DFT results

Within r2SCAN+rVV10, Ba(C2H2O4)(C2O4)·2H2O [C2/c] is found to have a volume of 10.0 Å³/atom.

NaScSeS [R3m] was studied in r²SCAN, where its volume equals 21.5 Å³/atom.

Within r²SCAN, dinickel germanide [P2_1/m] is found to have a volume of 12.0 Å³/atom.

Nb2OsPtSn2 [I-42d] was studied in r²SCAN, where its volume equals 20.1 Å³/atom.

Within r²SCAN, SrMgSn [P6_3mc] is found to have a volume of 29.8 Å³/atom. When SrMgSn (Pnma) is measured, the volume is 29.35 Å³/atom (diffraction).

Within r²SCAN, Zr5AlSn2 [I4/mcm] is found to have a volume of 21.8 Å³/atom.

Within r2SCAN+rVV10, C12H16O2 [P2_1/c] is found to have a volume of 7.7 Å³/atom.

Within r²SCAN, ScFe2Pt9 [P4/mmm] is found to have a volume of 15.0 Å³/atom.

Na4CeHo3S8 [R-3m] was studied in r²SCAN, where its volume equals 23.0 Å³/atom.

VCr3Ir12 [P4/mmm] was studied in r²SCAN, where its volume equals 13.8 Å³/atom.

vanadium arsenide [Cmcm] was studied in r²SCAN, where its volume equals 14.8 Å³/atom.

MnNi2Ir6 [P-1] was studied in r²SCAN, where its volume equals 13.4 Å³/atom.

IrPdSi [Pnma] was studied in r²SCAN, where its volume equals 14.1 Å³/atom.

Tl2Sc2US6 [C2/m] was studied in r2SCAN+rVV10, where its volume equals 25.9 Å³/atom.

Within r2SCAN+rVV10, CsKCdCl4 [P2_1/m] is found to have a volume of 32.8 Å³/atom.

Within r²SCAN, Ca2MnN3 [Cmce] is found to have a volume of 13.5 Å³/atom.

BiMgGaS4 [Imma] was studied in r²SCAN, where its volume equals 22.3 Å³/atom.

Within r2SCAN+U, Ac3Al2VO9 [P-3m1] is found to have a volume of 11.9 Å³/atom.

Within r²SCAN, Zn6Ga5Al [C2/m] is found to have a volume of 16.0 Å³/atom.

C8H18N2O4 [P-1] was studied in r2SCAN+rVV10, where its volume equals 7.7 Å³/atom. When it is measured, the volume is 8.17 Å³/atom (150 K, diffraction).

Within r²SCAN, Gd5Sn3O [P63/mcm] is found to have a volume of 25.1 Å³/atom.

Na6MnI2Br6 [Fm-3m] was studied in r2SCAN+U+rVV10, where its volume equals 29.3 Å³/atom.

Bi3NiMn2O9 [C2/c] was studied in r2SCAN+U, where its volume equals 11.7 Å³/atom.

Within r²SCAN, Cu2Zn7Ga2 [C2/m] is found to have a volume of 14.3 Å³/atom.